DFT results

Compound, Space group, Case, experiment, Theory, Result
TiPt₂PdSi₄, Pm, -1.5% biaxial strain in the (001) plane, -, DFT (r2SCAN), calculated electronic band gap 0.0 eV
rutile TiO2, P42/mnm, -1.5% biaxial strain in the (001) plane, -, Buckingham (force field), minimum optical phonon frequency ω_min at the Γ point (imaginary modes negative) 115.3 cm⁻¹
ZrTiN2, P-6m2, +1.5% biaxial strain in the (0001) plane, -, PET-MAD-S 1.6 (machine-learned potential), minimum optical phonon frequency ω_min at the Γ point (imaginary modes negative) 197.5 cm⁻¹
K2MnS2, Ibam, -, "a = 6.932, b = 12.636, c = 6.179 Å (diffraction, on the paper's own axes)", DFT-PBEsol, a 6.787 Å; b-axis length 12.51 Å; cell length c 6.174 Å; density 2.499 g/cc; average nearest-neighbor distance ⟨dNN⟩ 2.698 Å; minimum first-shell distance around S 2.405 Å